First-principles data

With r2SCAN meta-GGA, we obtain for MgBe₂P₂O₈ in R3 a volume per atom of 10.7 Å³/atom.
Experiment gives GaNiLa (P21/c) a volume of 20.64 Å³/atom (diffraction). With r2SCAN meta-GGA, we obtain for GaNiLa in Pnma a volume per atom of 19.6 Å³/atom.
Calculations on Os₂FeMn in Cmcm with r2SCAN meta-GGA yield a volume per atom of 13.1 Å³/atom.
With r2SCAN+rVV10, we obtain for HgBe7Te8 in C2 a volume per atom of 23.8 Å³/atom.
Calculations on Cd₇Pt₃ in Imm2 with r2SCAN meta-GGA yield a volume per atom of 22.1 Å³/atom.
Calculations on Hg₄Cu₁₁Si₅Te₂₀ in I4̄2m with r2SCAN meta-GGA yield a volume per atom of 27.5 Å³/atom.
Calculations on VO₅BH₂ in P1̄ with r2SCAN+U+rVV10 yield a volume per atom of 10.1 Å³/atom.
With r2SCAN meta-GGA, we obtain for RuCoNb in P6₃/mmc a volume per atom of 13.7 Å³/atom.
Calculations on InYS₃ in Pnma with r2SCAN meta-GGA yield a volume per atom of 22.1 Å³/atom.
Calculations on Hf₃CsN₄ in P6̄m2 with r2SCAN meta-GGA yield a volume per atom of 14.3 Å³/atom.
With r2SCAN+U, we obtain for TiAl₂NiO₆ in R3 a volume per atom of 9.3 Å³/atom.
Calculations on Hf3AlC2 in P-3m1 with r2SCAN meta-GGA yield a volume per atom of 14.8 Å³/atom.
With r2SCAN meta-GGA, we obtain for Sn₂TlKO₃ in P2₁3 a volume per atom of 21.6 Å³/atom.
With r2SCAN meta-GGA, we obtain for MnNb₂Zr₃Ge₃ in Immm a volume per atom of 18.2 Å³/atom.
With r2SCAN+rVV10, we obtain for Cd₅HgLi₁₂S₁₂ in C2 a volume per atom of 19.4 Å³/atom.
With r2SCAN meta-GGA, we obtain for CoB₂ (cobalt diboride) in P2₁/m a volume per atom of 7.7 Å³/atom.